{"formula": "Cs4MgCdPb2", "sg": "C2/m", "xc": "r2SCAN", "formation energy from the elements [eV atom⁻¹]": -0.27}
{"formula": "Ce2PdPtP2", "sg": "P-6m2", "xc": "r2SCAN", "formation energy from the elements [eV atom⁻¹]": -1.44}
{"formula": "Cs2MnAuSe4", "sg": "Amm2", "xc": "r2SCAN+rVV10", "formation energy from the elements [eV atom⁻¹]": -0.82}
{"formula": "Rb3Pr2HoTe6", "sg": "C2/m", "xc": "r2SCAN+rVV10", "formation energy from the elements [eV atom⁻¹]": -1.66}
{"formula": "C14H22N8O12", "sg": "P-1", "xc": "r2SCAN+rVV10", "formation energy from the elements [eV atom⁻¹]": -0.26}
{"formula": "Ca2Rh4Ge3Sb", "sg": "P-4m2", "xc": "r2SCAN", "formation energy from the elements [eV atom⁻¹]": -0.76}
{"formula": "BaNp6F25", "sg": "R-3m", "xc": "r2SCAN+U", "formation energy from the elements [eV atom⁻¹]": -4.03}
{"formula": "V6CoIr5", "sg": "C2/m", "xc": "r2SCAN", "formation energy from the elements [eV atom⁻¹]": -0.50}
{"formula": "Sc2SbSe", "sg": "R-3m", "xc": "r2SCAN", "formation energy from the elements [eV atom⁻¹]": -1.46}
{"formula": "Sr2Ir4Sn3Bi", "sg": "P-4m2", "xc": "r2SCAN", "formation energy from the elements [eV atom⁻¹]": -0.44}
{"formula": "CsYCu2Sb2", "sg": "P-3m1", "xc": "r2SCAN+rVV10", "formation energy from the elements [eV atom⁻¹]": -0.66}
{"formula": "EuAl3CmO7", "sg": "Cmm2", "xc": "r2SCAN", "formation energy from the elements [eV atom⁻¹]": -3.36}
{"formula": "La4MnCl5", "sg": "C2/m", "xc": "r2SCAN+rVV10", "formation energy from the elements [eV atom⁻¹]": -1.85}
{"formula": "NaIn(AsO4)F", "sg": "C2/c", "xc": "r2SCAN", "formation energy from the elements [eV atom⁻¹]": -1.97}
{"formula": "Ba4Pt", "sg": "Cmce", "xc": "r2SCAN+rVV10", "formation energy from the elements [eV atom⁻¹]": -0.43}
{"formula": "HfTiIr2Cu2Ga2", "sg": "P-4m2", "xc": "r2SCAN", "formation energy from the elements [eV atom⁻¹]": -0.56}
{"formula": "Rb3CaCe2S6", "sg": "C2/m", "xc": "r2SCAN+rVV10", "formation energy from the elements [eV atom⁻¹]": -2.05}
{"formula": "BaTeF", "sg": "C2/m", "xc": "r2SCAN+rVV10", "formation energy from the elements [eV atom⁻¹]": -2.80}
{"formula": "Cu3CoCr8Se16", "sg": "P-4m2", "xc": "r2SCAN", "formation energy from the elements [eV atom⁻¹]": -0.71}
{"formula": "Ba2CuZrSe5", "sg": "Cmc21", "xc": "r2SCAN+rVV10", "formation energy from the elements [eV atom⁻¹]": -1.62}
{"formula": "Li2AgMnCl6", "sg": "P1", "xc": "r2SCAN+U", "formation energy from the elements [eV atom⁻¹]": -1.45}
{"formula": "Rb2CaCuF6", "sg": "P4/mmm", "xc": "r2SCAN+U", "formation energy from the elements [eV atom⁻¹]": -3.06}
{"formula": "Cs2Cu3ThF12", "sg": "C2", "xc": "r2SCAN+U", "formation energy from the elements [eV atom⁻¹]": -2.85}
{"formula": "BeSnN2", "sg": "I-42d", "xc": "r2SCAN", "formation energy from the elements [eV atom⁻¹]": -0.43}
{"formula": "MnPtAu2", "sg": "P4/mmm", "xc": "r2SCAN", "formation energy from the elements [eV atom⁻¹]": -0.34}
{"formula": "Cs3Sr2F7", "sg": "I4/mmm", "xc": "r2SCAN", "formation energy from the elements [eV atom⁻¹]": -3.53}
{"formula": "YZn3", "sg": "Cmcm", "lab value": "YZn3 (Pnma): formation enthalpy = -158.2 kJ/mol, or -0.4099 eV/atom (powder, 298 K, zinc vapour pressure by dew point)", "xc": "r2SCAN", "formation energy from the elements [eV atom⁻¹]": -0.35}
{"formula": "KCoUSe3", "sg": "Cmcm", "xc": "r2SCAN+rVV10", "formation energy from the elements [eV atom⁻¹]": -1.25}
{"formula": "MgNiIr2B", "sg": "P4/mmm", "xc": "r2SCAN", "formation energy from the elements [eV atom⁻¹]": -0.32}
{"formula": "Zr3Ni3PdAs4", "sg": "Pm", "xc": "r2SCAN", "formation energy from the elements [eV atom⁻¹]": -0.86}
{"formula": "MgCrP2O7", "sg": "P-1", "xc": "r2SCAN+U", "formation energy from the elements [eV atom⁻¹]": -2.58}
{"formula": "brianite (Na2CaMg(PO4)2)", "xc": "r2SCAN", "formation energy from the elements [eV atom⁻¹]": -2.79}